Simulation summary

Compound; Symmetry; System; Functional; Remark; Result; expt.
Au2Cd3; P-3m1; -; HSE06; -; E_form -0.2 eV/atom; -
chalcostibite CuSbS2; Pnma; +3.6% uniaxial strain along [100]; r²SCAN+D3(BJ); -; mean atomic volume 21 Å³ per atom; unstrained CuSbS2 (Pnma): volume = 20.70 Å³/atom (diffraction)
Ti3AlB; Pm-3m; -; PBEsol; -; E_form -0.4 eV/atom; -
Pb2Cd2S3Te; R3m; -; r²SCAN; -; harmonic mean of the directional hole effective masses 0.954 m₀; -
BaCdOPo; P63mc; (10-10) biaxial strain, ε∥ = +2.25%, ε⊥ = 0; r²SCAN; -; lowest optical phonon frequency at Γ (imaginary shown as negative) 24.24 cm^-1; -
SbSeO; I4/mmm; -; LDA; doubtful: it includes the strain energy of another functional's geometry; E_form -0.8 eV/atom; -
LaNiSn; P63/mmc; -; PET-OMat-S (machine-learned potential); -; lowest optical phonon frequency at Γ (imaginary shown as negative) -29.50 cm^-1; -
SrMgSeTe; R3m; -; PBEsol+D3(BJ); doubtful: it includes the strain energy of another functional's geometry; E_form -1.4 eV/atom; -
MgY2O4; Imma; -; PBEsol; -; E_form -3.3 eV/atom; -
Mg2Y; I4/mmm; -; HSE06; -; bulk modulus B 40 GPa; -
Sr2RuGa; R3m; biaxial ε∥ = +1.5%, (0001) plane; PBEsol+DMFT; -; "largest persistent d-electron local moment in the paramagnet 0.107 Bohr magnetons; max. instantaneous d moment 1.387 Bohr magnetons; m*/m_band 1.097"; -
MgAu2GeS2Se2; C2; -; r²SCAN; -; average nearest-neighbor distance at the 4-coordinate Mg site 2.541 Å; -